First-principles data

Compound  Space group  System  Method  Remark  Result  experimental value
Ti2Nb5  R-3m  -  MACE-MPA-0 (machine-learned potential)  -  volume 18 A^3/atom  -
Ag2MgGeS4  I-42m  on the lattice of K2MgGeS4  B1WC  -  calculated minimum direct band gap 1.852 eV  -
Hg2SnGeP4  I-4  -  MACE-MPA-0 (machine-learned potential)  -  enthalpy of formation 0.0 eV/atom  -
C18H8N4O2  C2/m  pressure: 1 GPa  DFT (LDA)  -  volume 9 A^3/atom  C18H8N4O2 (C2/m) at ambient pressure: volume 10.04 Å³/atom (296 K, diffraction)
CdSr2RhO5  Immm  -2.25% biaxial strain in the (001) plane  DFT (r2SCAN)  -  volume 14 A^3/atom  -
CO2  Cmce  pressure: 1 GPa  rVV10  -  calculated band gap 6.3 eV  -
Sc3AlO  Pm-3m  (111) in-plane biaxial strain of +3%  r²SCAN-L  -  DOS within ~0.2 eV of EF 0.747 states/eV per atom; E_strained − E_unstrained 18.89 meV/atom; average in-plane normal stress (+ tensile, − compressive) 6.211 GPa  -
ScRhGe  P-62m  +0.8% uniaxial strain along [11-20]  HISS  -  calculated band gap 0.0 eV  -
RbTiPO5  Pna21  pressure: 5 GPa  DFT-PBEsol  -  lowest optical phonon frequency at Γ (imaginary shown as negative) 47.60 cm-1; mean high-frequency relative permittivity 3.822; static refractive index n(0) averaged over directions 1.955  RbTiPO5 (Pna21) at ambient pressure: refractive index 1.7902 (at 632.8 nm, least principal value)
Sc4Se3Te3  R-3m  -1.5% biaxial strain in the (0001) plane  rev-vdW-DF2  -  volume 26 A^3/atom  -
LaRuPtSi2  P4/nmm  -  hybrid DFT (HSE06)  -  calculated band gap 0.0 eV  -
V2GaGe  P63/mmc  -  DFT-PBEsol  doubtful  DOS within ~0.2 eV of EF 0.869 states/eV per atom  -